SnMnRb$_2$I$_6$ (#148) / r2SCAN+U+rVV10 / distance to the next valence band of its spin: 0.17 eV
Bi (#59) / r2SCAN+rVV10 / volume: 35 Å³/atom; vs experiment: Bi (R-3m): volume 35.38 Å³/atom (diffraction)
ZnS (P3m1) / DFT (r2SCAN) / gap slope with pressure: 59.0 meV/GPa / computed gap slope with log volume: -4.63 eV / computed least direct gap slope with log volume: -4.63 eV / hydrostatic bulk modulus: 78.5 GPa; vs experiment: ZnS (phase not stated): pressure slope of the gap 64 meV/GPa, bulk modulus 76.3 GPa
Ti3Ag (P4/nmm) / DFT (r2SCAN) / resistivity times mean free path along worst axis: 20.3 ×10⁻¹⁶ Ω m²
ReV$_2$ (#139) / DFT (r2SCAN) / mean Bader charge (V): 0.66 e / mean Bader charge (Re): -1.33 e
NbGe (#19) / DFT (r2SCAN) / reflectance (450 nm): 48 % / reflectance (550 nm): 49 % / reflectance (633 nm): 54 % / reflectance (650 nm): 54 %
TiV2B (Cmcm) / DFT (r2SCAN) / computed band gap: 0.0 eV
ZnMn$_3$C$_2$ (#194) / DFT (r2SCAN) / plasma frequency: 2.74 eV / rms Fermi velocity: 2.91 ×10⁵ m/s / resistivity times mean free path: 21.5 ×10⁻¹⁶ Ω m² / lowest plasma frequency: 2.66 eV / highest plasma frequency: 2.91 eV / resistivity times mean free path along best axis: 19.8 ×10⁻¹⁶ Ω m²